When CuNi2Sn [P4/mmm] is calculated with DFT (r2SCAN), the density is 9.609 g cm⁻³, the average nearest-neighbor distance is 2.617 Å, the mean Ni–neighbor distance (12 nearest neighbors) is 2.637 Å and the mean Cu–neighbor distance (12 nearest neighbors) is 2.637 Å.

We ran DFT (PBEsol) on C4MoNb2Ta [Pmm2] and found that its bulk modulus K is 335 GPa.

We ran DFT (r2SCAN) on LiPRuZr [F-43m] and found that its directional harmonic mean hole mass ⟨1/m_h*⟩⁻¹ is 0.637 m_e.

When Ba3Ca4Sb4Sr [Amm2] is calculated with AM05 (remark: doubtful: it includes the strain energy of another functional's geometry), the ΔH_mix relative to SrCaSb (I4/mmm) and BaCaSb (I4/mmm) is 4.034 meV atom⁻¹.

When Cd2MgS3 [P-3m1] is calculated with DFT (PBEsol), the bulk modulus K is 82 GPa.

When MgSe [R3m] (+1% uniaxial strain along [1-100]) is calculated with PET-MAD-S 1.6 (machine-learned potential), the strain-induced change in total energy is 0.367 meV atom⁻¹ and the applied uniaxial stress (σ > 0 for tension) is 0.473 GPa.

We ran SG4 on alpha-VIr [Cmmm] (-1% uniaxial strain along [100]) and found that its volume is 13 Å³ per atom. In experiments on unstrained VIr (Cmmm), the volume is 13.67 Å³/atom (diffraction).

When AgHfPd2 [P4/mmm] is calculated with HISS, the volume is 17 Å³ per atom.